DFT results

| compound | symmetry | method | result | experiment |
|---|---|---|---|---|
| zincblende manganese sulfide | - | RPBE | theoretical minimum direct band gap 1.58 eV | - |
| rocksalt niobium carbide | Fm-3m | DFT-PBE | lattice parameter along the a axis 4.485 Å | a = 4.469 Å (293 K) |
| MgO (magnesium oxide) | - | DFT-PBEsol | cell volume per atom 9 Å³ per atom | volume 9.35 Å³/atom (300 K, diffraction) |
| thio-LISICON Li4GeS4 | - | DFT-HSE06 | theoretical minimum direct band gap 3.74 eV | band gap 4.13 eV (orthorhombic) |